Calculated properties

Ba<sub>2</sub>SnPbO<sub>6</sub> (P4/mmm) was studied in SevenNet-l3i5 (machine-learned potential), where its bulk modulus equals 116 GPa. Nb<sub>4</sub>VN<sub>5</sub> (P-6m2) (+1% (0001) biaxial strain) was studied in DFT (PBE), where its density of states within about 0.2 eV of the Fermi level equals 0.147 states/eV per atom. In experiments on unstrained Si3N4 (P63/m), the volume is 10.39 Å³/atom (150 K, diffraction). Within PBEsol+D3(BJ), β-Si3N4 (P63/m) (-1% biaxial strain in the (0001) plane) is found to have a volume of 10 Å³ per atom. Within DFT (PBEsol), CoFeN2 (P-4m2) is found to have a density of states within about 0.2 eV of the Fermi level of 0.629 states/eV per atom and a mean Fermi velocity of 3.373 10⁵ m/s. Within DFT (PBEsol), Ge<sub>3</sub>Si<sub>11</sub> (R3m) (-0.5% uniaxial deformation along [0001]) (remark: doubtful: the gap is so narrow that the bands may be inverted) is found to have a hole mass (harmonic mean over directions) of 0.194 m_e. VMoN<sub>2</sub> (P3m1) was studied in r2SCAN meta-GGA, where its lattice constant a equals 2.801 Å, its lattice constant c equals 10.98 Å, its density equals 7.787 g/cm³ and its mean distance to the nearest neighbour equals 2.100 Å. Within DFT (PBE), NbMo (Pm-3m) is found to have a volume of 17 Å³ per atom. ordered Mg<sub>0.25</sub>Zn<sub>0.75</sub>O (Cm) (-2.4% (100) biaxial strain) was studied in DFT (PBEsol), where its longest distance from Zn to its first shell of neighbours equals 1.970 Å and its strain normal to the (100) plane equals 2.403 %.